Computed values

* Mg16Cr7PN24 in Pm: r²SCAN formation energy from the elements -0.9 eV/atom
* Ba3SrTa2O9 in P-3m1: HSE06 formation energy from the elements -3.1 eV/atom
* Cs3Cu4Mn(SO4)8 in P1, no. 1: r²SCAN+U formation energy from the elements -1.5 eV/atom
* Fe5Al4Si in C2/m, no. 12: r²SCAN formation energy from the elements -0.2 eV/atom
* TiS2 in I41md, no. 109, spin polarization neglected: r²SCANh formation energy from the elements -1.5 eV/atom [measured: TiS2 (P-3m1): formation enthalpy = -407 kJ/mol (powder, thermochemical tables of Kubaschewski et al.)]
* InAsS in P21/m, no. 11: r²SCAN+rVV10 formation energy from the elements -0.5 eV/atom
* CeSi in Pnma, no. 62: r²SCAN+rVV10 formation energy from the elements -0.7 eV/atom
* LuCu2Si2 in I4/mmm, no. 139: r²SCAN formation energy from the elements -0.6 eV/atom
* BiAl2Se4 in P4/nnc: r²SCAN formation energy from the elements -0.9 eV/atom
* FeRhAl2 in P4/mmm, no. 123: r²SCAN formation energy from the elements -0.7 eV/atom
* Sc3C4 in P4/mnc, no. 128: revTPSS formation energy from the elements -0.5 eV/atom
* Rb2Ga4O7 in P-31m: r²SCAN formation energy from the elements -2.0 eV/atom
* Mn3SnC in Pm-3m, no. 221: r²SCAN formation energy from the elements -0.1 eV/atom
* SrAgP in P63/mmc, no. 194: HSE06 formation energy from the elements -0.8 eV/atom
* NdCr2Si2C in P4/mmm: r²SCAN formation energy from the elements -0.4 eV/atom
* SrP2 in P21/c, no. 14: r²SCAN formation energy from the elements -1.0 eV/atom